Q: What does DFT (LDA) give for B1 AlN(001) surface (12.2 Å film)?
A: The ionization energy is 4.94 eV.
In experiments on AlN (P63mc), the ionisation energy is 9.5 eV (air-exposed epitaxial film, unchanged after sputter and anneal, synchrotron ARUPS).

Q: What does WC give for a N dopant on an O site (N<sub>O</sub>) (site 2 of 2) in Al<sub>3</sub>ScO<sub>6</sub> in R3 (16.7% N)?
A: The calculated widest gap near the Fermi level is 3.325 eV and the calculated gap between filled and empty levels is 0.349 eV.

Task: estimate the DFT (r2SCAN) result for SnRh in P2<sub>1</sub>3.
Answer: lattice constant a 5.160 Å, density 10.71 g/cm³, mean distance to the nearest neighbour 2.699 Å and shortest distance between two atoms 2.699 Å
In experiments on SnRh (P213), a = 5.12 Å (FeSi type (B20)).

Task: estimate the PBE+rVV10L result for the (100) surface of Ga3As2Sb in Imm2 (8.3 Å film) (remark: doubtful: it includes the strain energy of another functional's geometry).
Answer: surface energy 0.63 J/m2

Q: What does DFT (LDA) give for a neutral O vacancy defect (Vac<sub>O</sub>) (6-fold site) in Al<sub>2</sub>LiNaO<sub>4</sub> in C2/m (32-atom cell, from the pure elements) (remark: doubtful: it includes the strain energy of another functional's geometry)?
A: The formation energy is 7.28 eV.

Task: estimate the DFT (r2SCAN) result for CdMgS<sub>2</sub>(11-20) surface in R3m (8.1 Å film).
Answer: ionization energy 6.54 eV

Q: What does DFT (PBE) give for CuNb(10-10) surface in P6<sub>3</sub>/mmc (10.3 Å film)?
A: The work function is 4.55 eV.

Task: estimate the DFT (LDA) result for a neutral Ti self-interstitial (Ti<sub>i</sub>) in SnTiSrBaO<sub>6</sub> in Pmm2 (30-atom cell, from the pure elements) (remark: doubtful).
Answer: formation energy 4.08 eV

Task: estimate the vdW-DF-C09 result for ZrHfN<sub>2</sub>(11-20) surface in P-6m2 (7.9 Å film).
Answer: density of states within about 0.2 eV of the Fermi level 0.526 states/eV per atom

Task: estimate the WC result for InScN<sub>2</sub>(010) surface in C2/m (6.4 Å film).
Answer: electron affinity 3.79 eV

Task: estimate the DFT (PBE) result for an ultrathin sheet of AlBN<sub>2</sub>.
Answer: ionization energy 5.31 eV

Q: What does HSE06@PBE give for the (100) surface of In2GaP3 in I-4m2 (10.1 Å film)?
A: The electron affinity is 3.96 eV.

Q: What does DFT (PBE) give for a neutral Na vacancy defect (Vac<sub>Na</sub>) (site 4 of 4) in Mg<sub>4</sub>Na<sub>4</sub>Sb<sub>3</sub>P in Cm (48-atom cell, from the pure elements) (remark: doubtful: it includes the strain energy of another functional's geometry)?
A: The formation energy is 1.49 eV.

Q: What does DFT (PBE) give for NiPt<sub>2</sub>(0001) surface in P-3m1 (12.9 Å film) (remark: doubtful: it includes the strain energy of another functional's geometry)?
A: The surface energy is 0.97 J/m2.

Task: estimate the DFT (PBEsol) result for a neutral O vacancy defect (Vac<sub>O</sub>) (next to 1 Nb, 1 Ru and 1 Ti) in NbRu<sub>2</sub>TiO<sub>8</sub> in Cmmm (24-atom cell).
Answer: density of states within about 0.4 eV of the Fermi level 0.524 states/eV per atom, spin polarisation near the Fermi level -9.18 %, net spin moment of the cell 4.028 μB and largest spin moment on one atom 1.019 μB

Task: estimate the DFT (LDA) result for CuPt in C2/m.
Answer: density of states within about 0.2 eV of the Fermi level 0.668 states/eV per atom

Task: estimate the DFT (LDA) result for Al<sub>4</sub>CoLa(001) surface in Pmma (20.8 Å film) (remark: doubtful: it includes the strain energy of another functional's geometry).
Answer: surface energy 1.31 J/m2

Task: estimate the EAM (force field) result for Ag<sub>3</sub>Ni<sub>2</sub> in C2/m.
Answer: shear modulus (Hill average) 34.45 GPa and Young's modulus (Hill average) 93.84 GPa

Q: What does DFT (r2SCAN) give for ZrHf<sub>4</sub>N<sub>5</sub>(010) surface in Immm (6.8 Å film)?
A: The surface energy is 1.65 J/m2.

Q: What does HSE06@PBE give for a neutral Se vacancy defect (Vac<sub>Se</sub>) (site 5 of 7) in Mo<sub>4</sub>Se<sub>7</sub>Te in Pm (24-atom cell)?
A: The calculated widest gap near the Fermi level is 0.691 eV and the calculated gap between filled and empty levels is 0.691 eV.

Q: What does PET-MAD-S 1.6 (machine-learned potential) give for As substituting for S in Zr2N2S in C2/m (under +2.4% of biaxial strain in the (11-20) plane, 1 in 7)?
A: The substitution energy is 2.60 eV.

Q: What does BLYP give for FePb2TaO6 in Fm-3m?
A: The largest spin moment on one atom is 3.982 μB.
Measurements on FePb2TaO6 (alloy, R3m) find an ordered moment of 3.08 μB (for Fe, 10 K, neutron powder diffraction).

Q: What does SevenNet-0 (machine-learned potential) give for a neutral N vacancy defect (Vac<sub>N</sub>) (site 2 of 8) in GeSi<sub>2</sub>N<sub>4</sub> in Pm (28-atom cell, from the pure elements)?
A: The formation energy is 2.99 eV.

Q: What does DFT (PBE) give for NiMnPtPdCo<sub>2</sub>Fe<sub>2</sub> in R3m?
A: The density of states within about 0.4 eV of the Fermi level is 1.141 states/eV per atom, the spin polarisation near the Fermi level is -51.11 %, the largest spin moment on one atom is 3.358 μB and the energy of mixing from Fe2Co2PdPtNi2 and Fe2Co2PdPtMn2 in the R3m structure is 12.65 meV/atom.

Task: estimate the DFT (LDA) result for a sheet of As2Se3.
Answer: ionization energy 5.44 eV

Task: estimate the DFT (LDA) result for a neutral Hf vacancy in HfTiC2 in R-3m (28-atom cell).
Answer: density of states within about 0.4 eV of the Fermi level 0.281 states/eV per atom

Task: estimate the PBE+D3(BJ) result for the (11-20) surface of K2Ge2CS in P3m1 (7.0 Å film).
Answer: electron affinity 1.24 eV

Q: What does DFT (PBE) give for C substituting for P (next to 1 Mg and 3 Sn) in MgSnP2 in P3m1 (1 in 18) (remark: doubtful: the moment doesn't fit the electron count, so bands are partly filled on this k-mesh)?
A: The calculated gap between filled and empty levels is 0.000 eV.

Task: estimate the vdW-DF result for ZnGeO<sub>3</sub> ilmenite (remark: doubtful: it includes the strain energy of another functional's geometry).
Answer: formation energy -1.57 eV/atom

Q: What does vdW-DF2 give for the (10-10) surface of TiFeS2 in P-3m1 (8.7 Å film) (remark: doubtful)?
A: The density of states within about 0.2 eV of the Fermi level is 0.791 states/eV per atom, the spin polarisation near the Fermi level is -61.05 % and the largest spin moment on one atom is 2.688 μB.

Task: estimate the DFT (PBE) result for IrTiO<sub>4</sub> in I-4m2.
Answer: lattice constant a 3.864 Å, lattice constant c 9.876 Å, density 6.849 g/cm³, mean distance to the nearest neighbour 1.980 Å and shortest distance between two atoms 1.976 Å

Task: estimate the DFT (PBEsol) result for WGeSi(110) surface in Cmcm (12.1 Å film).
Answer: work function 4.64 eV